DFT results

| Compound | Space group | Case | Functional | Remark | Calculated minimum direct band gap [eV] | lab value |
|---|---|---|---|---|---|---|
| In2GeSiO7 | Cm | -2.4% biaxial strain in the (010) plane | PBE0@PBE | - | 4.847 | - |
| AlTiTaO6 | P42nm | - | HSE06 | - | 3.536 | - |
| TiCdNSb | #156 | - | TPSS | - | 0.859 | - |
| InAl7N8 | Cm | +1.6% uniaxial strain along [100] | LDA | - | 2.600 | - |
| ordered AlP₀.₂₅As₀.₇₅ | #215 | - | GW (G0W0 from PBE) | - | 1.891 | - |
| SnCdO₃ | #155 | - | HSE06@PBE | - | 1.939 | SnCdO3 (Pnma): band gap 3.0 eV (powder) |
| CuAgO | #67 | - | HSE06 | doubtful: the step to a band edge, which was taken from another method's bands, may not hold here | 1.605 | - |
| Ti₂ZrBa₃O₉ | #99 | ε_[001] = -1%, uniaxial | r2SCAN | - | 2.354 | - |